First-principles data

1. NbPt12Al3 in P4/mmm: r2SCAN meta-GGA lattice constant a 3.918 Å, lattice constant c 15.61 Å
2. Ge2PbSSn2Te4 in P1: mBJ (remark: doubtful) hole mass (harmonic mean over directions) 0.192 m_e
3. Mo2S3Se3V in Cm: SCAN+rVV10 (remark: doubtful: it includes the strain energy of another functional's geometry) energy of formation -0.85 eV per atom
4. PSr2 in R-3m: optB88-vdW density of states within about 0.2 eV of the Fermi level 0.499 states/eV per atom, mean Fermi velocity 3.618 10⁵ m/s
5. (100) AgAu2CuSn2 surface in Immm, film thickness 7.9 Å: WC computed band gap 0.00 eV
6. KRhTe2 in P-3m1, Ir substituting for Rh, 1 in 9: HSE06 hybrid DFT substitution energy 0.51 eV
7. (101) MnSb2Sr surface in P4/nmm, film thickness 4.1 Å: DFT (PBEsol) (remark: not the ground state) density of states within about 0.2 eV of the Fermi level 0.537 states/eV per atom, spin polarisation near the Fermi level -31.58 %, largest spin moment on one atom 3.408 μB
8. CaCuAs in I41md, neutral Cu-on-As antisite, 30-atom cell: HSE03 density of states within about 0.4 eV of the Fermi level 0.269 states/eV per atom
9. AlGa8Ni6 in R-3, substitutional Ge impurity at the Ga site (Ge_Ga) (6-fold site), 1/16 substitution: r2SCAN+rVV10 density of states within about 0.4 eV of the Fermi level 0.260 states/eV per atom
10. Pt7Si2Zr in I4/mmm: DFT (PBEsol) lowest optical phonon at the zone centre (negative if imaginary) 67.00 cm⁻¹
11. Na2AgCl3 in C2/m: WC computed band gap 2.32 eV
12. BrCsO3U in P2_1/m: r2SCAN meta-GGA density 5.660 g/cm³, mean distance to the nearest neighbour 2.297 Å, lattice constant a 7.818 Å, lattice constant b 4.186 Å, lattice constant c 9.242 Å, β of the conventional cell 104.6 °
13. MoRuVW in F-43m, neutral vacancy on the W sublattice (v_W), 32-atom supercell, elemental reference states: r2SCAN meta-GGA defect formation energy 1.47 eV
14. Pd2PtSe3Te3, neutral Pt-on-Te antisite (Pt_Te) in a sheet, 36-atom supercell, elemental reference states: GAM (remark: doubtful: it includes the strain energy of another functional's geometry) defect formation energy 1.15 eV
15. Mg2MnCl6, S substituting for Cl (next to 1 Mg and 2 Mn) in a sheet, 1 in 18: r2SCAN meta-GGA net spin moment of the cell 14 μB, largest spin moment on one atom 4.555 μB
16. CaFeOSe in Pnma: HSE06 hybrid DFT computed widest gap near the Fermi level 3.068 eV, computed gap between filled and empty levels 3.068 eV, largest spin moment on one atom 3.295 μB [observed: optical gap 1.83 eV (taking the gap as indirect, at room temperature, by optical absorption, on a single crystal); CaFeOSe (Cmc21): ordered moment 3.52 μB (for Fe, 5 K, powder neutron diffraction)]
17. AuCu6In2 in C2/m: PET-OMat-S (machine-learned potential) shear modulus (Hill average) 26.14 GPa, Young's modulus (Hill average) 72.78 GPa, highest zone-centre vibration of the computed cell 191.8 cm⁻¹, Poisson's ratio (Hill average) 0.392, longitudinal speed of sound in a polycrystal 3.810 km/s, transverse speed of sound in a polycrystal 1.606 km/s
18. Br3CeCs2I3 in P1: r2SCAN meta-GGA volume 43.6 Å³ per atom
19. RhSr2Zn in R3m: r2SCAN meta-GGA density of states within about 0.4 eV of the Fermi level 0.581 states/eV per atom
20. Al5W in P6_322, substitutional Mg impurity at the W site (Mg_W), 1/8 substitution: DFT (PBEsol) density of states within about 0.4 eV of the Fermi level 0.271 states/eV per atom
21. Hf2InPt2Sb in I-42d: mBEEF (remark: doubtful) mean electron mass 0.80 electron masses
22. Ge3Nb4W in I4/mcm: DFT-LDA density of states within about 0.4 eV of the Fermi level 0.564 states/eV per atom
23. SiSn3Zr5 in P6_3/mcm, substitutional In impurity at the Sn site (In_Sn), 1/12 substitution: r2SCAN meta-GGA lattice constant a 8.674 Å, lattice constant c 5.884 Å, mean distance from the doped site to its 13 nearest neighbours 3.228 Å, change in volume per atom 0.114 %
24. ordered W0.6Mo0.4S1.4Se0.6 in Cm, substitutional P impurity at the S site (P_S) (site 5 of 7), 1/14 substitution: DFT-LDA computed widest gap near the Fermi level 0.677 eV, computed gap between filled and empty levels 0.000 eV